BrHISc in #160
functional: HSE12
calculated E_g (direct): 3.630 eV

BiCa2Sb2 in #71, +2.4% biaxial strain in the (100) plane
functional: rMS-RPBEl
V/N: 32.0 Å3/atom

C4HfNb2Ta in #47, on the lattice of TiNb2TaC4
functional: GGA-PBEsol
calculated energy gap: 0.00 eV

Cd4STe4Zn in #160, -1.5% biaxial strain in the (11-20) plane
functional: r²SCAN
lowest zone-center optical phonon frequency (negative if imaginary): 21.06 cm-1

Ag4Te4Ti in #121
functional: PBEsol+DMFT
max. long-lived d moment (PM state): 0.000 Bohr magnetons
maximum instantaneous local moment of a d shell: 1.599 Bohr magnetons

F6LiRb2Y in #225
functional: GGA-PBEsol
V/N: 15.4 Å3/atom

alpha-O4SnW, +1.5% biaxial strain in the (100) plane
functional: HSE
V/N: 14.2 Å3/atom
observed: unstrained O4SnW (Pnna): volume = 13.65 Å³/atom (diffraction)

C2NNbW2 in #38
functional: r²SCAN
remark: doubtful
room-temperature resistivity: 22.0 μΩ cm

RaAlInTe4 in I222
functional: HSEsol
calculated energy gap: 1.95 eV

AsIn3P2 in #8
functional: HSE
V/N: 26.6 Å3/atom

AgInNa2Se2 in #187
functional: HSE
calculated energy gap: 0.00 eV

B4PAsSb2 in R3m
functional: HSE
calculated E_g (direct): 1.755 eV

B2BaS5Sr in #1
functional: GGA-PBEsol
bulk elastic modulus: 20 GPa

Ag4Cd2SSe7Si2 in #6
functional: PET-OMat-S (machine-learned potential)
Voigt–Reuss–Hill shear modulus: 14.71 GPa
Young's modulus (Voigt–Reuss–Hill average): 39.91 GPa
maximum phonon frequency at Γ (simulation cell): 450.7 cm-1
ΔE_mix vs. Pmn21 Ag2CdSiS4 and Pmn21 Ag2CdSiSe4: -0.873 meV atom⁻¹
Poisson's ratio (Hill): 0.356
speed of sound (longitudinal, polycrystalline): 3.569 km/s

alpha-cristobalite germanium(IV) oxide, +3% biaxial strain in the (110) plane, other dimensions held
functional: PET-OMAD-S (machine-learned potential)
energy difference ΔE with respect to the unstrained lattice: 3.630 meV atom⁻¹
mean biaxial stress (tension positive): 1.257 GPa

AgAu2Zn in #123, at 6 GPa
functional: GGA-PBEsol
lowest zone-center optical phonon frequency (negative if imaginary): 75.33 cm-1

Cd5Mg2STe6 in #160
functional: HSE
remark: without LO-TO splitting
highest-frequency Γ mode without LO–TO splitting: 361 cm-1

zircon-type LuVO4 in I41/amd, +2.4% biaxial strain in the (001) plane
functional: r2SCAN+rVV10
energy difference ΔE with respect to the unstrained lattice: 12.13 meV atom⁻¹
mean biaxial stress (tension positive): 6.070 GPa

Hf2S4Te2Zr in #156
functional: SCAN+rVV10
DOS near E_F (about ±0.2 eV): 0.229 states/eV per atom

face-centered cubic gold, +1.5% uniaxial strain along [111]
functional: GGA-PBEsol
phonon-limited basal-plane resistivity at 300 K: 2.384 μΩ cm
c-axis electron-phonon resistivity at 300 K: 2.550 μΩ cm
λ: 0.170
electron mean free path at 300 K: 35.80 nm
observed: unstrained Au (Fm-3m): resistivity = 2.2 μΩ cm (bulk value), electron–phonon coupling constant = 0.13 (femtosecond pump-probe reflectivity); unstrained Au (fcc, Fm-3m): resistivity = 2.4 μΩ cm (293 K)

BaCaCs2Se4Zn in #8, +3% biaxial strain in the (010) plane, other dimensions held
functional: PBEsol+D3
calculated energy gap: 1.67 eV

BaZn3Al in I4mm
functional: GGA-PBEsol
remark: without LO-TO splitting
highest-frequency Γ mode without LO–TO splitting: 252 cm-1

Nb2PtTa2 in #8, +3.6% uniaxial strain along [010]
functional: SevenNet-l3i5 (machine-learned potential)
V/N: 18.1 Å3/atom

GaPO4 (gallium(III) phosphate) in #63, on the lattice of GaVO4
functional: GGA-PBEsol
remark: without LO-TO splitting
highest-frequency Γ mode without LO–TO splitting: 1048 cm-1

AuCoK2O4 in #6
functional: HSE
formation enthalpy: -1.11 eV per atom

F6MnSn in #2, on the lattice of CuSnF6
functional: N12-SX
calculated energy gap: 3.29 eV

CuGaNi2 in #123
functional: HSE
V/N: 11.5 Å3/atom

Y4Te3 in R-3m
functional: LDA
remark: without LO-TO splitting
highest-frequency Γ mode without LO–TO splitting: 196 cm-1

ZrAuZn2 in F-43m
functional: rSCAN
remark: doubtful: it includes the strain energy of another functional's geometry
formation enthalpy: -0.37 eV per atom

Ga2InN3Zr6 in #12
functional: GGA-PBEsol
V/N: 16.2 Å3/atom

dolomite-type B2BaO6Sn, -0.5% biaxial strain in the (0001) plane
functional: r²SCAN
static dielectric constant: 10.0
observed: unstrained B2BaO6Sn (dolomite type, R-3): static permittivity = 8.5 (ceramic, at 1 MHz)

BiI2O2Y in #99
functional: LDA
remark: without LO-TO splitting
highest-frequency Γ mode without LO–TO splitting: 475 cm-1